Compound, Symmetry, Case, Functional, Remark, Volume [Å³ per atom], expt.
cubic double perovskite Sr2AlSbO6, -, 20 GPa, PBE, -, 11.0, -
YSc3Al4N8, R-3m, -, PET-MAD-S 1.6+D3(BJ) (machine-learned potential), -, 10.1, -
ordered Mg0.5Cd0.5S, P3m1, +0.5% uniaxial strain parallel to [1-100], PET-OMat-S (machine-learned potential), -, 24.7, -
Al3Nb3N8, Pm, -, SevenNet-l3i5 (machine-learned potential), -, 13.7, -
cubic perovskite PbSnO3, -, -, r2SCAN, -, 13.6, PbSnO3 (Fd-3m): volume = 15.39 Å³/atom (diffraction)
ordered Hf0.25Zr0.5Ti0.25O2, P-4m2, 4 GPa, PBE, -, 10.9, -
NbW2Mo, Pmmm, "(001) biaxial strain, ε = -0.5%", PBE, -, 16.4, -
PbBi2SnO6, R3, "(10-10) biaxial strain, ε = +2%", MACE-MPA-0 (machine-learned potential), -, 16.8, -
HfZrSi2O8, Pmm2, at 7.5 GPa, PET-OMat-S (machine-learned potential), -, 10.0, -
ordered In0.75Ga0.25Se0.75S0.25, P3m1, "(0001) biaxial strain, ε = -2%", MACE-MPA-0+D3(BJ) (machine-learned potential), -, 27.3, -
Mo3Nb2Cr3N8, Pm, -, PBEsol, not the ground state, 9.5, -
TiAl3O6, R3, "(0001) biaxial strain, ε = +2.25%", rev-vdW-DF2, -, 9.5, -
ScLaBiFeO6, R3, -, CHGNet 0.3.0 (machine-learned potential), -, 13.3, -
VPb2, P6222, -, MACE-MPA-0 (machine-learned potential), -, 24.7, -
Ca2CoAg, P4/mmm, +2% biaxial strain in the (001) plane, revPBE, -, 24.1, -
CrFe2, Fmmm, "(001) biaxial strain, ε = +0.5%", PBEsol, -, 10.9, -
ordered HfTa0.5Nb0.5C2, C2/m, -, PBEsol, -, 11.5, -
ordered Sn0.2Ge0.8Se0.2Te0.8, Cm, -, PET-OMAD-S (machine-learned potential), -, 26.2, -
CoPdNi2Si8, Cm, 1.5 GPa, r2SCAN, -, 13.3, -
AlBN2, P3m1, "(0001) biaxial strain, ε = -4.5%", PET-MAD-S 1.6 (machine-learned potential), -, 7.5, -
TiNbSi4, F222, -0.8% uniaxial strain along [100], PBEsol, -, 14.0, -
CrFeO3, R32, "(11-20) biaxial strain, ε = +2.25%", rigid-ion Morse (force field), -, 9.9, -
K4ZnP2, R-3m, -, PBE, -, 35.0, volume = 34.53 Å³/atom (diffraction)
Ca2ScNbO6, P4/mmm, 3 GPa, vdW-DF, -, 13.2, -